As measured, Ni21Sn2P6 (Fm-3m) has a density of 7.996 g/cm³ (C6Cr23 type, single crystal, X-ray density).
Q: What does DFT (r2SCAN) give for Ni21Sn2P6 (nickel tin phosphide) (space group Fm-3m, #225)?
A: The shear modulus is 61.6 GPa, the Young's modulus is 168 GPa, the Poisson ratio is 0.36, the density is 8.25 g/cm³, the hydrostatic bulk modulus is 204 GPa and the universal anisotropy index is 0.00.

Q: What does DFT (r2SCAN) give for WAgSbO6 (space group P-31c, #163)?
A: The shear modulus is 24.9 GPa, the Young's modulus is 67.7 GPa, the Poisson ratio is 0.36, the density is 6.97 g/cm³, the hydrostatic bulk modulus is 57.3 GPa and the universal anisotropy index is 4.2.

Task: estimate the DFT (r2SCAN) result for Ba2SrHf2O7 (space group I4/mmm).
Answer: shear modulus 74.6 GPa, Young's modulus 189 GPa, Poisson ratio 0.27, density 7.41 g/cm³, hydrostatic bulk modulus 135 GPa and universal anisotropy index 0.39

As measured, Fe3Si (Fm-3m) has a shear modulus of 88 GPa (experimental value quoted from Rausch and Kayser), a Young's modulus of 200 GPa (polycrystal, 293 K, flexural resonance) and a density of 7.191 g/cm³ (single crystal, 293 K).
Q: What does DFT (r2SCAN) give for D03 Fe3Si?
A: The shear modulus is 49.5 GPa, the Young's modulus is 136 GPa, the Poisson ratio is 0.37, the density is 7.31 g/cm³, the hydrostatic bulk modulus is 175 GPa and the universal anisotropy index is 17.